We ran PBEsol on AlTaO4 [P-421m] and found that its volume per atom is 10.6 Å3/atom. Experimentally, AlTaO4 (C2/m) has a volume of 11.73 Å³/atom (diffraction).
We ran PET-MAD-S 1.6 (machine-learned potential) on InGa2P2As [P3m1] (at 4 GPa) and found that its volume per atom is 21.7 Å3/atom.
We ran optB88-vdW on ruthenium metal (-0.5% equibiaxial strain in (0001)) and found that its volume per atom is 13.9 Å3/atom. As measured, unstrained Ru (P63/mmc) has a volume of 13.57 Å³/atom (diffraction).
When Li$_2$Cd$_2$NP [R3m, rhombohedral] is calculated with PBEsol, the volume per atom is 15.4 Å3/atom.
When the Ru-Rh-Ni compound RuRhNi [I4mm, tetragonal] is calculated with PBEsol, the volume per atom is 12.5 Å3/atom.
When Li5MoNAs2 [P4/mmm] is calculated with LDA, the volume per atom is 12.8 Å3/atom.
When ScSbCo$_2$O$_6$ [R3, rhombohedral] is calculated with PBE+U, the volume per atom is 11.4 Å3/atom.
We ran SevenNet-0+D3(BJ) (machine-learned potential) on BaSrHf2O6 [P4/mmm] and found that its volume per atom is 14.3 Å3/atom.
When TiRuPtSi2 [I-4m2] is calculated with PBE, the volume per atom is 15.3 Å3/atom.
When yttrium scandium aluminum nitride (YScAlN$_3$) [Imm2, orthorhombic] is calculated with SevenNet-l3i5 (machine-learned potential), the volume per atom is 11.8 Å3/atom.
When indium gallium aluminum arsenide (InGaAlAs$_3$) [Fdd2, orthorhombic] is calculated with PBEsol, the volume per atom is 24.5 Å3/atom.
We ran PBE on the Dy-Ni-Ga compound DyNiGa$_3$ [Cmcm, orthorhombic] and found that its volume per atom is 17.6 Å3/atom.